First-principles data

trigonal W4S3Se5 [#156]
functional: rVV10
remark: without LO-TO splitting
highest phonon wavenumber at q = 0 (without LO–TO splitting): 395 1/cm

orthorhombic Nb4AsP3 [#25]
functional: r2SCAN
remark: without LO-TO splitting
highest phonon wavenumber at q = 0 (without LO–TO splitting): 384 1/cm

rhombohedral GaB3N3P [#160]
functional: HSE06
remark: without LO-TO splitting
highest phonon wavenumber at q = 0 (without LO–TO splitting): 1201 1/cm

Na2CaMgAs2 [P-4m2]
functional: HSE06
remark: without LO-TO splitting
highest phonon wavenumber at q = 0 (without LO–TO splitting): 275 1/cm

tetragonal AgCu2SbTe4 [#121]
functional: MACE-MPA-0 (machine-learned potential)
remark: without LO-TO splitting
highest phonon wavenumber at q = 0 (without LO–TO splitting): 156 1/cm

tetragonal LiAgIn2Te4 [#82]
functional: r2SCAN
remark: without LO-TO splitting
highest phonon wavenumber at q = 0 (without LO–TO splitting): 310 1/cm

trigonal Cd3Zn3S2Se4 [#156], +0.8% uniaxial strain along [1-100]
functional: PET-OMat-S (machine-learned potential)
remark: without LO-TO splitting
highest phonon wavenumber at q = 0 (without LO–TO splitting): 299 1/cm

orthorhombic Mg4STe3 [#38]
functional: LDA
remark: without LO-TO splitting
highest phonon wavenumber at q = 0 (without LO–TO splitting): 311 1/cm

cubic HfPdCuIn [#216], +4.5% biaxial strain in the (110) plane, other dimensions held
functional: PBEsol
remark: without LO-TO splitting
highest phonon wavenumber at q = 0 (without LO–TO splitting): 144 1/cm

TiFeO3 [R3c]
functional: SevenNet-0 (machine-learned potential)
remark: without LO-TO splitting
highest phonon wavenumber at q = 0 (without LO–TO splitting): 687 1/cm
lab value: TiFeO3 (ilmenite, R-3): highest zone-centre phonon 681.7 cm⁻¹ (300 K, Raman spectroscopy)

tetragonal LaTeF [#129]
functional: LDA
remark: without LO-TO splitting
highest phonon wavenumber at q = 0 (without LO–TO splitting): 276 1/cm

γ′-Ni3Al, +2% uniaxial strain along [001]
functional: PET-OMat-S (machine-learned potential)
remark: without LO-TO splitting
highest phonon wavenumber at q = 0 (without LO–TO splitting): 331 1/cm

SrCu2In5 [C2/m]
functional: MACE-MPA-0 (machine-learned potential)
remark: without LO-TO splitting
highest phonon wavenumber at q = 0 (without LO–TO splitting): 181 1/cm

trigonal PSeCl [#156], on the lattice of AsSeCl
functional: HSE06+D3
remark: without LO-TO splitting
highest phonon wavenumber at q = 0 (without LO–TO splitting): 375 1/cm

monoclinic MgNb2O6 [#12], on the lattice of MgV2O6
functional: r2SCAN
remark: without LO-TO splitting
highest phonon wavenumber at q = 0 (without LO–TO splitting): 949 1/cm
lab value: MgNb2O6 (Pbcn): highest zone-centre phonon 906.8 cm⁻¹ (powder, doped, Raman)

monoclinic Tl2HSBr [#11], +1% uniaxial strain along [100]
functional: PBEsol
remark: without LO-TO splitting
highest phonon wavenumber at q = 0 (without LO–TO splitting): 2480 1/cm

cubic ScMnCo4 [#216]
functional: r2SCAN
remark: without LO-TO splitting
highest phonon wavenumber at q = 0 (without LO–TO splitting): 362 1/cm

orthorhombic PbGe5Si2 [#25]
functional: r2SCAN
remark: without LO-TO splitting
highest phonon wavenumber at q = 0 (without LO–TO splitting): 396 1/cm

tetragonal ZnIn2Se4 [#111], +1% biaxial strain in the (001) plane
functional: HISS
remark: without LO-TO splitting
highest phonon wavenumber at q = 0 (without LO–TO splitting): 219 1/cm

GeCd2Zn3O6 [R3]
functional: PBEsol
remark: without LO-TO splitting
highest phonon wavenumber at q = 0 (without LO–TO splitting): 577 1/cm

tetragonal ZnAl2Se4 [#111]
functional: r2SCAN
remark: without LO-TO splitting
highest phonon wavenumber at q = 0 (without LO–TO splitting): 408 1/cm

tetragonal RuPt2Li [#123]
functional: PBEsol
remark: without LO-TO splitting
highest phonon wavenumber at q = 0 (without LO–TO splitting): 406 1/cm

Ba2CaTe3 [P-3m1]
functional: PBEsol
remark: without LO-TO splitting
highest phonon wavenumber at q = 0 (without LO–TO splitting): 186 1/cm

tetragonal SrCaO2 [#141]
functional: PET-OMat-S+D3(BJ) (machine-learned potential)
remark: without LO-TO splitting
highest phonon wavenumber at q = 0 (without LO–TO splitting): 348 1/cm